optB86b-vdW run on Ge2BiGaTe5 (P3m1), P3m1 atomic arrangement with 10% mixed pairs (remark: doubtful: it includes the strain energy of another functional's geometry) finished: relative energy taking the P3m1 atomic ordering with 20% unlike-species pairs as zero = 9.229 meV per atom
PBE run on RuTaO4 (Cmmm) finished: volume = 11.5 A^3/atom
PBEsol run on Au2AgSb (P-6m2) finished: crystallographic density D_x = 12.20 g/cc, Sb-site bond length averaged over the 6 nearest neighbours = 2.807 angstrom
PBEsol run on AlVTe4, 2D slab finished: total magnetic moment per atom = 0.00 μB/atom
RPBE run on La2FeAlO6 (P4/mmm) finished: total magnetic moment per atom = 0.36 μB/atom
PBE run on MnAg2Sn (Fm-3m), lattice parameters set to MnRh2Sn values finished: average distance from each atom to its closest neighbor = 2.724 angstrom, Ag-site bond length averaged over the 8 nearest neighbours = 2.724 angstrom
PBE run on Ti5CoSb9 (P4/n) finished: formation energy = -0.31 eV per atom
HSE06 run on YScInAlO6 (R3) finished: theoretical VBM–CBM gap = 5.29 eV
PBEsol run on Be3ZnO3Se (Pm) finished: m_e* = 0.36 m_0
GFN1-xTB (tight binding) run on InAl2P2As (Imm2) finished: Hill-averaged shear modulus G_H = 28.06 GPa, aggregate Young's modulus Y (VRH) = 73.90 GPa, Poisson's ratio ν_H in the Hill approximation = 0.317, theoretical Vickers hardness (H_v, empirical model) = 4.236 GPa, speed of sound (longitudinal, polycrystalline) = 5.322 km/s, S-wave velocity of the polycrystalline material = 2.755 km/s
PBEsol run on BaCaAs (I4/mmm) (remark: without LO-TO splitting) finished: maximum zone-center phonon frequency (no LO-TO splitting) = 206 cm-1
PBEsol run on Ga2AlSb3 (P3m1) finished: crystallographic density D_x = 5.124 g/cc, average distance from each atom to its closest neighbor = 2.649 angstrom, a-axis length = 4.318 angstrom, unit-cell edge length c = 21.35 angstrom, Sb-site bond length averaged over the 4 nearest neighbours = 2.652 angstrom
PBE run on CuCoNiAl (F-43m) (remark: not the ground state) finished: total magnetic moment per atom = 0.26 μB/atom
WC run on B1 scandium monoselenide finished: DOS within ~0.2 eV of E_F = 0.638 states/eV per atom, average v_F = 6.293 10⁵ m/s
PBEsol run on wurtzite manganese monoxide (P6_3mc), ferromagnetically ordered finished: total magnetic moment per atom = 2.50 μB/atom
PET-OMat-S (machine-learned potential) run on Cd5MgS5Se (P31m) (remark: without LO-TO splitting) finished: maximum zone-center phonon frequency (no LO-TO splitting) = 313 cm-1
PBE run on TaW2 (Fmmm) (remark: without LO-TO splitting) finished: maximum zone-center phonon frequency (no LO-TO splitting) = 188 cm-1
MACE-MPA-0 (machine-learned potential) run on InBi (P63mc) finished: volume = 39.3 A^3/atom [measured: InBi (P4/nmm): volume = 29.88 Å³/atom (diffraction)]
MACE-MPA-0 (machine-learned potential) run on Y4MnCuTi2O12 (P-1), (001) in-plane biaxial strain of -4.5%, no out-of-plane cell relaxation finished: strain-induced change in total energy = 57.41 meV per atom, mean biaxial stress (tension positive) = -18.57 GPa
PBE run on CdZnSe2 (P3m1) finished: crystallographic density D_x = 5.230 g/cc, average distance from each atom to its closest neighbor = 2.538 angstrom, a-axis length = 4.207 angstrom, unit-cell edge length c = 6.955 angstrom, Se-site bond length averaged over the 4 nearest neighbours = 2.590 angstrom
revPBE run on SrCaTi2O6 (Cmcm) (remark: doubtful) finished: m_e* = 0.69 m_0
r2SCAN+rVV10 run on cubic ferroferric oxide finished: total magnetic moment per atom = 0.57 μB/atom [measured: saturation moment per atom = 0.586 μB (inverse spinel, low temperature)]
PBEsol run on anatase (titania) finished: crystallographic density D_x = 3.896 g/cc, average distance from each atom to its closest neighbor = 1.930 angstrom, a-axis length = 3.773 angstrom, unit-cell edge length c = 9.565 angstrom, shortest interatomic distance involving Ti = 1.930 angstrom [measured: density = 3.87 g/cm³ (anatase, specific gravity), a = 3.78, c = 9.51 Å (anatase, single crystal)]
LDA+U run on NiPtF6 (R-3), ε_biax = +1.5% in the (0001) plane finished: maximum site-projected spin moment = 1.713 μ_B